First-principles data

crystal; space group; theory; calculated bandgap energy [eV]; experiment
Cu3Cs3P2; R-3m; HSE06; 1.86; -
ordered YTe0.2Se0.8; C2/m; r2SCAN+rVV10; 0.00; -
Ca2OS; Pmmn; HSE06; 3.57; -
calcium ferrite-type CaAl2O4; Pnma; r2SCAN0; 7.94; -
rubidium aluminate (RbAlO2); Fd-3m; an optimally tuned hybrid with spin-orbit coupling; 6.83; -
double perovskite YSr2SbO6; -; HSE06; 5.85; -
AgSrSF; P4/nmm; HSE06; 2.28; -
SnNiBr6; P-31c; r2SCAN+rVV10; 2.09; -
In2Ca3O6; Pmc21; DD-r2SCANH with spin-orbit coupling; 4.98; -
Ga2SrSe2S2; Fddd; r2SCAN+rVV10; 2.61; -
GaSiO3; P-31m; HSE06; 5.41; -
Sr3Ge2O7; I4/mmm; HSE06; 3.48; -
V4Ba3O13; C2/c; r2SCANh; 4.33; -
KAsO3; P-1; an optimally tuned hybrid with spin-orbit coupling; 7.31; -
ternary skutterudite Rh2Ge3S3; -; r2SCAN; 0.76; -
ordered SnSe0.75S0.25; Pmn21; HSE06; 0.59; SnSe0.75S0.25 (alloy, Pnma): band gap = 0.94 eV (300 K)